DFT (r2SCAN) gives cubic perovskite CaNbO₃ in Pm3̄m a density of states within about 0.2 eV of the Fermi energy of 0.239 states/eV per atom, a G_VRH of 69.63 GPa, a modulus of elasticity (Hill average) of 186.5 GPa, an elastic stiffness c11 of 385.1 GPa, an elastic stiffness c12 of 97.95 GPa and an elastic stiffness c44 of 40.91 GPa.
DFT (r2SCAN) gives AgBF₄ (silver tetrafluoroborate) in Cmcm (constrained to the NaBF₄ lattice) an orientationally averaged electronic relative permittivity ε_r,∞ of 2.246 and a direction-averaged n(0) of 1.499.
DFT-PBE predicts that Er₃Co₁₃C₂ in P6/mmm has a lattice parameter along the a axis of 4.950 Å and a c-axis length of 10.59 Å.
LAK gives LiFePO₄ (lithium iron phosphate) in Fdd2 (in the ferromagnetic phase) a total magnetic moment per atom of 0.57 μB/atom. Experimentally, LiFePO4 (orthorhombic olivine, Pnma) has a saturation moment per atom of 0.6286 μB (single crystal, in a saturating field, 5 K, pulsed-field magnetization).
PET-OMAD-S (machine-learned potential) predicts that Sc5AlN6 in C2/m (+1.6% biaxial strain in the (001) plane, other dimensions held) has a strain energy E_s of 8.099 meV/atom and a ⟨σ_∥⟩ (tension positive) of 7.276 GPa.
HSE06@PBE gives InAl5N6 in R3 a calculated lowest direct band-gap energy E_dir of 4.045 eV.
DFT-PBE gives Cd3Cu3P4 in P-42m (at 2 GPa) (remark: doubtful) a density of states within about 0.2 eV of the Fermi energy of 0.506 states/eV per atom.
DFT-PBE predicts that ordered AlSb₀.₆As₀.₄ in I4̄m2 (remark: doubtful: it includes the strain energy of another functional's geometry) has a formation enthalpy of -0.27 eV/atom.
DFT (r2SCAN) gives KAgBr₂ in P3̄m1 a calculated VBM–CBM gap of 2.83 eV.
DFT (r2SCAN) predicts that Ge₅Si₉ in C2 (biaxially strained by +1.6% in the (001) plane, cell otherwise fixed) has a m_h* (harmonic average over directions) of 0.182 m₀, a strain energy E_s of 7.141 meV/atom and a ⟨σ_∥⟩ (tension positive) of 3.296 GPa.
HSE03 gives beta-quartz germanium dioxide a calculated lowest direct band-gap energy E_dir of 5.081 eV. Measurements on GeO2 (rutile, P42/mnm) find an optical gap of 5.35 eV (direct-allowed transition).
WC predicts that Be₁₂Co in I4/mmm has a density of states within about 0.4 eV of the Fermi energy of 0.163 states/eV per atom.
DFT-PBEsol gives InGaO₃ in Cm (biaxially strained by +2.4% in the (001) plane) an electron band mass of 0.17 m₀.
DFT-PBE predicts that Pt₂Ge in Pnma has a density of states within about 0.4 eV of the Fermi energy of 0.254 states/eV per atom.
DFT-PBE predicts that In2AlNAs2 in P3m1 has a cell volume per atom of 22.8 Å³/atom.
revPBE gives an ultrathin sheet of ZnAl₂Se₄ (zinc aluminum selenide) (remark: without LO-TO splitting) a highest phonon wavenumber at q = 0 (without LO–TO splitting) of 448 cm-1.
DFT-PBEsol predicts that Be₅Pd in F4̄3m has a density of states within about 0.2 eV of the Fermi energy of 0.145 states/eV per atom.
PET-OMAD-S+D3(BJ) (machine-learned potential) predicts that GaAl₂B₃N₆ in Amm2 (P = 1 GPa) has a cell volume per atom of 10.6 Å³/atom.
rev-vdW-DF2 gives L12 MnPt₃ in Pm3̄m an elastic Debye temperature θ_D of 313.6 K.
vdW-DF-cx gives Ti2IrCo2Al in Amm2 (-0.75% biaxial strain in the (100) plane) a cell volume per atom of 13.2 Å³/atom.
DFT-PBE predicts that GeCO4 in F-43m has an ε(0) of 7.2.
TPSS predicts that γ2′-AuCd has a density of states within about 0.2 eV of the Fermi energy of 0.299 states/eV per atom and a mean Fermi velocity ⟨v_F⟩ of 11.64 10⁵ m/s.
DFT-PBEsol gives AgInSe₂ (silver indium selenide) in P4/nmm a cell volume per atom of 21.9 Å³/atom. Measurements on AgInSe2 (I-42d) find a volume of 27.27 Å³/atom (diffraction).
DFT-PBEsol predicts that CoNi₃O₄ in P2/m (uniaxially strained by +1.5% along [100]) has a d_max from O to its first coordination shell of 2.098 Å and a mean lateral strain ε_lat of -0.579 %.